Calculated properties

Formula, Space group, experimental value, Theory, Calculated VBM–CBM gap [eV]
Cu2ZnO4, #88, -, r2SCAN+U, 0.9
CuNb2HSe2S2, #51, -, HSE06+D3, 0.8
WBSe3, #166, -, DD-r2SCANH with spin-orbit coupling, 1.7
LaSbSiO6, #182, -, HSE06, 5.8
chalcopyrite copper gallium disulfide, -, "band gap 2.47 eV (295 K, E0(A) transition)", HSE06, 2.1
BaAu2SnTe4, #114, -, DD-RSH-CAM with spin-orbit coupling, 1.5
InS, Pbca, "InS (orthorhombic, Pnnm): band gap 1.9 eV", DD-RSH-CAM with spin-orbit coupling, 2.6
Ag3InO6, #12, -, HSE06, 1.9
SbSiSe3, #14, -, HSE06+D3, 1.8
Ni5PdSb2, I-4m2, -, r2SCAN, 0.0
KCuTe2Se2, #19, -, HSE06, 1.4
Si2O3, R-3c, -, HSE06, 5.7
CsRbBi2, P21/c, -, HSE06, 0.7
beta-MnO2, P42/mnm, band gap 0.25 eV (pyrolusite), HSE06, 2.2
Zr8Tc, R-3, -, r2SCAN, 0.0
CdGeTe2, #160, -, HSE06, 0.2